Calculated properties

4H-SiC, substitutional boron on the carbon site (BC) (site 2 of 2), 1/16 substitution / DFT-PBE / calculated widest gap near the Fermi level 1.532 eV / calculated gap between filled and empty levels 0.000 eV [measured: undoped SiC (4H, P63mc): band gap = 3.2 eV (indirect)]
orthorhombic ordered W0.25Mo0.75S2 (Pmm2), neutral tungsten antisite on the molybdenum site (WMo) (site 2 of 3), 24-atom simulation cell / GFN1-xTB (tight binding) (remark: doubtful: it relaxed to a cell whose proportions differ from the given one's by over 8%) / calculated widest gap near the Fermi level 1.205 eV / calculated gap between filled and empty levels 1.205 eV
trigonal WSSe (P3m1) / PBE+D3(BJ) / calculated widest gap near the Fermi level 0.510 eV / calculated gap between filled and empty levels 0.510 eV [measured: WSSe (P3m1): optical gap = 1.84 eV (film, 1 layer, photoluminescence band centre)]
monoclinic ordered Ga0.2Al0.8N (C2/m) / PBE+D3(BJ) / calculated widest gap near the Fermi level 3.232 eV / calculated gap between filled and empty levels 3.232 eV
TiSi5C6 (P3m1), neutral Si-on-C antisite (site 3 of 6), 48-atom cell / DFT (LDA) / calculated widest gap near the Fermi level 0.631 eV / calculated gap between filled and empty levels 0.079 eV
rutile SnO2, neutral vacancy on the tin sublattice (VSn), 24-atom simulation cell / DFT-HSE06 (remark: doubtful) / calculated widest gap near the Fermi level 0.755 eV [measured: SnO2 (P42/mnm): band gap = 3.5 eV (n-type electrode)]
GaSe, Pb substituting for Ga in a sheet, under +2% of biaxial strain in its plane, 1 in 18 / DFT-PBEsol (remark: doubtful: the moment doesn't fit the electron count, so bands are partly filled on this k-mesh) / calculated widest gap near the Fermi level 1.070 eV / calculated gap between filled and empty levels 0.000 eV
monoclinic HfTi2GeO8 (P2/m), neutral vacancy on the oxygen sublattice (VO) (next to 1 Hf and 2 Ti), 24-atom simulation cell / B3LYP / calculated widest gap near the Fermi level 1.953 eV / calculated gap between filled and empty levels 1.554 eV / net spin moment of the cell 0.000 μB / largest spin moment on one atom 0.448 μB
monoclinic ordered AlP0.5As0.5 (Cm) / PW91 / calculated widest gap near the Fermi level 1.453 eV / calculated gap between filled and empty levels 1.453 eV
wurtzite CdSe (P6_3mc), substitutional iodine on the selenium site (ISe), 12.5% I substitution / DFT-PBEsol / calculated widest gap near the Fermi level 0.336 eV / calculated gap between filled and empty levels 0.000 eV [measured: undoped CdSe (wurtzite, P63mc): band gap = 1.73 eV (at Γ)]
orthorhombic ordered Ge0.7Si0.3 (Imm2) / DFT-r2SCAN / calculated widest gap near the Fermi level 0.771 eV / calculated gap between filled and empty levels 0.771 eV
trigonal In5AlN6 (P3m1), neutral vacancy on the nitrogen sublattice (VN) (site 5 of 6), 36-atom simulation cell / PW91 / calculated widest gap near the Fermi level 0.489 eV / calculated gap between filled and empty levels 0.000 eV